Calculated properties

Task: estimate the r2SCAN meta-GGA result for CoLi₂S₂ in Cm, no. 8.
Answer: largest local moment 2.29 Bohr magnetons, magnetisation μ0M 0.00 T and magnetic energy difference ΔE = E_other − EFM (lowest-energy other order) -96 meV per magnetic atom

Q: What does r²SCAN+rVV10 give for Cs3Zn4Sb5O18 in R32?
A: The shear elastic modulus is 24 GPa and the elastic modulus is 63 GPa.

Task: estimate the r²SCAN+rVV10 result for Br₂Co₅S₄ in P4̄m2, no. 115.
Answer: net spin moment 0.0 μB per atom

Task: estimate the DFT (PBE) result for Sm2Pt2In in P4/mbm (remark: 4f moments left out).
Answer: net spin moment 0.0 μB per atom

Task: estimate the r2SCAN meta-GGA result for Nb2Re in P-3m1 (no spin).
Answer: formation energy from the elements -0.2 eV atom⁻¹

Task: estimate the r²SCAN+rVV10 result for KAuTe in P63/mmc.
Answer: volumetric mass density 6.64 g/cm³, energy relative to competing phases -46 meV/atom, cohesive energy (E_coh) 3.14 eV atom⁻¹ and DOS at EF 0.019 per eV per atom

Task: estimate the an optimally tuned hybrid with spin-orbit coupling result for C₂HgO₆Sr in P2₁/c, no. 14.
Answer: calculated VBM–CBM gap 6.5 eV

Task: estimate the r²SCAN+U result for CrF₄KO in I4, no. 79.
Answer: atomic volume 20 Å³ per atom

Task: estimate the PBEsol+DMFT at 600 K result for hollandite-type Cr₄KO₈.
Answer: percentage of magnetic-ion-derived states at the poorer edge of the DMFT gap Eg, reported as 0 if Eg is zero or set by a wide band 0.0 % and mean persistent Cr moment (DMFT) 2.2 Bohr magnetons

Task: estimate the r2SCAN meta-GGA result for lutetium orthoaluminate in Ia3̄, no. 206.
Answer: formation energy from the elements -3.6 eV atom⁻¹

Task: estimate the r²SCAN+rVV10 result for gadolinium orthoborate in P2₁, no. 4.
Answer: formation energy from the elements -3.3 eV atom⁻¹

Task: estimate the r²SCAN+rVV10 result for CsLu2O3(OH) in I4mm.
Answer: net spin moment 0.0 μB per atom

Q: What does r²SCAN+rVV10 give for arsenenic acid in Cc, no. 9?
A: The formation energy from the elements is -1.2 eV atom⁻¹.

Task: estimate the r2SCAN meta-GGA result for Al₄CeGe₂Pt in R3̄m, no. 166.
Answer: atomic volume 20 Å³ per atom

Q: What does HSE06 hybrid DFT give for BaFLiSe in P4/nmm, no. 129?
A: The atomic volume is 22 Å³ per atom.

Task: estimate the r2SCAN meta-GGA result for YAuPb in F-43m.
Answer: volumetric mass density 10.43 g/cm³, energy relative to competing phases -97 meV/atom, cohesive energy (E_coh) 4.28 eV atom⁻¹ and DOS at EF 0.03 per eV per atom

Q: What does HSEsol give for BaNaP in P6₃/mmc, no. 194?
A: The net spin moment is 0.0 μB per atom.

Task: estimate the r²SCAN+rVV10 result for BiCaCu in P6₃mc, no. 186.
Answer: volumetric mass density 7.21 g/cm³, energy relative to competing phases 52 meV/atom, cohesive energy (E_coh) 3.54 eV atom⁻¹ and DOS at EF 0.02 per eV per atom

Q: What does r2SCAN meta-GGA give for As₂BaNa₂Zn in Pmc2₁, no. 26?
A: The formation energy from the elements is -0.8 eV atom⁻¹.

Task: estimate the r2SCAN meta-GGA result for As₂CrMn in P3̄m1, no. 164.
Answer: shear elastic modulus 49 GPa and elastic modulus 122 GPa

Q: What does HSE06 hybrid DFT give for actinium oxybromide in P4/nmm, no. 129?
A: The atomic volume is 23 Å³ per atom.
As measured, it has a volume of 22.62 Å³/atom (diffraction).

Task: estimate the r2SCAN meta-GGA result for Cd₂CsSe₄Y in P3m1, no. 156.
Answer: formation energy from the elements -1.4 eV atom⁻¹

Q: What does DFT (PBE) give for cesium hexafluorostannate(IV) in Fm3̄m, no. 225?
A: The formation energy from the elements is -2.7 eV atom⁻¹.

Q: What does r2SCAN meta-GGA give for F₅GaIn₂ in P4/mmm, no. 123?
A: The atomic volume is 19 Å³ per atom.